{"compound": "Cs2WCl4F2", "space_group": "I4/mmm", "method": "HSE", "computed smallest direct band-gap energy Eg,dir [eV]": 1.67}
{"compound": "ordered AgIn0.5Ga0.5Te2", "space_group": "I-4", "method": "HSE", "computed smallest direct band-gap energy Eg,dir [eV]": 1.10, "density ρ [g/cm^3]": 5.81, "signed distance to the hull of all other phases (positive above) [meV per atom]": 1, "lab value": "AgIn0.5Ga0.5Te2 (alloy, I-42d): band gap 1.12 eV (film, 295 K, optical absorption edge)"}